First-principles data

MnCu7 in I4/mmm, on the lattice of MnPt7 by DFT-PBEsol -> mean distance to the nearest neighbour 2.752 Å, mean distance from the Cu site to its 12 nearest neighbours 2.757 Å
Pb2Bi2S5 in P-3m1, P-3m1 ordering, 0% unlike pairs by SOGGA -> calculated band gap 0.00 eV
ReTe2Cl12 in P-1, -1.2% uniaxial strain parallel to [001] by rev-vdW-DF2 -> volume 26.6 Å³/atom [experimental value: unstrained ReTe2Cl12 (R-3): volume = 28.20 Å³/atom (diffraction)]
TlSbF4 in C2 by DFT-PBEsol (remark: doubtful: two programs disagree under PBEsol) -> electron effective mass 0.87 m_e
La3LuSc2O9 in P3m1 by DFT-PBEsol -> electron effective mass 1.84 m_e
Sn4H8N2S2 in C2/c by rVV10 -> formation energy 0.23 eV/atom
SnSiN2 in P-6m2 by DFT (LDA) -> lowest optical phonon at the zone centre (negative if imaginary) -404.8 cm⁻¹
TiNiAl in P63/mmc, at the lattice parameters of TiPdAl by PET-OMat-S (machine-learned potential) -> bulk modulus 81 GPa
nevskite (bismuth monoselenide), +1.5% uniaxial strain parallel to [1-100] by vdW-DF3-opt1 -> volume 29.4 Å³/atom [experimental value: unstrained BiSe (Fm-3m): volume = 26.87 Å³/atom (diffraction)]
Mo3WTe8 in Imm2, uniaxial ε_[100] = -2.4%, ε⊥ = 0 by DFT (LDA) (remark: doubtful) -> electron effective mass 0.42 m_e
Nb3Ru5Ni4 in Pmmm, -2% biaxial strain in the (100) plane by DFT-r2SCAN -> density of states within about 0.4 eV of the Fermi level 0.770 states/eV per atom, energy relative to the unstrained cell 13.46 meV/atom, mean in-plane stress, positive in tension -8.330 GPa
Ag2Ge4O9 in Pca21 by SevenNet-0 (machine-learned potential) -> lowest optical phonon at the zone centre (negative if imaginary) 15.86 cm⁻¹
Ba3Mg2Cu2As4 in P-3m1, uniaxial ε_[11-20] = +2%, ε⊥ = 0 by TASK -> calculated smallest direct gap 1.203 eV
W3Al in P4/mmm by DFT-PBEsol -> volume 15.4 Å³/atom
HgZnSeTe in Pmn21, +1% uniaxial strain along [100] by DFT-r2SCAN -> lattice constant a 4.342 Å, lattice constant b 8.752 Å, lattice constant c 6.035 Å, density 6.843 g/cm³, mean distance to the nearest neighbour 2.569 Å, shortest distance from Hg to its first shell of neighbours 2.687 Å
MoTaS4 in P-6m2 by GW (G₀W₀@PBEsol) -> density of states within about 0.2 eV of the Fermi level 0.355 states/eV per atom
WMo8 in I4/mmm by DFT-r2SCAN -> volume 15.7 Å³/atom
FeIr2Ga3 in P4/mmm by PET-OMat-S (machine-learned potential) -> shear modulus (Hill average) 85.42 GPa, Young's modulus (Hill average) 223.5 GPa, elastic constant C11 323.9 GPa, elastic constant C12 123.3 GPa, elastic constant C13 133.5 GPa, elastic constant C33 317.4 GPa
CoPtNiSi3 in Pmm2, -3.6% uniaxial strain along [100] by PET-OMat-S (machine-learned potential) (remark: doubtful: it relaxed to a cell whose proportions differ from the given one's by over 8%) -> volume 13.7 Å³/atom
vacancy-ordered double perovskite cesium tellurium bromide by PET-MAD-S 1.6 (machine-learned potential) -> volume 37.5 Å³/atom [experimental value: volume = 35.71 Å³/atom (diffraction)]
TlScF6 in R-3 by DFT-HSE06 -> volume 17.4 Å³/atom
Hg2Cd2S3Te in P4mm by DFT-HSE06 (remark: doubtful: it includes the strain energy of another functional's geometry) -> formation energy -0.28 eV/atom
C12H6Se6 in C2/c, at 6 GPa by HSE06+D3(BJ) (remark: doubtful: the cell isn't fully relaxed) -> calculated band gap 1.16 eV
C26H16 in P-1, at 1.5 GPa by rVV10 (remark: doubtful: the cell isn't fully relaxed; without LO-TO splitting) -> highest zone-center phonon 3127 cm-1
ErPtSb in P42/mmc by DFT-PBEsol -> density 11.22 g/cm³, mean distance to the nearest neighbour 2.861 Å
LiAlSe2 in I-42d by DFT-PBEsol -> volume 22.9 Å³/atom
BaHfAs2O8 in P-3m1 by DFT-HSE06 -> calculated smallest direct gap 5.878 eV, hole mass (harmonic mean over directions) 1.874 m_e, median energy of the optical transitions 11.73 eV
SrAg3 in Pmmn by optB88-vdW (remark: doubtful: it includes the strain energy of another functional's geometry) -> energy relative to the R-3m structure -5.95 meV/atom
CoAg6Cu5 in Immm by EAM (force field) -> shear modulus (Hill average) 36.70 GPa, Young's modulus (Hill average) 99.90 GPa, Poisson's ratio (Hill average) 0.361, longitudinal speed of sound in a polycrystal 4.198 km/s, transverse speed of sound in a polycrystal 1.958 km/s, elastic Debye temperature 267.3 K
SiSe3 in P21/m by vdW-DF2 -> volume 28.3 Å³/atom
Cu2SrSnSe4 in I-42m by evGW@r2SCAN -> calculated smallest direct gap 1.340 eV
Zr4SiN5 in R-3m by DFT (LDA) -> density of states within about 0.2 eV of the Fermi level 0.349 states/eV per atom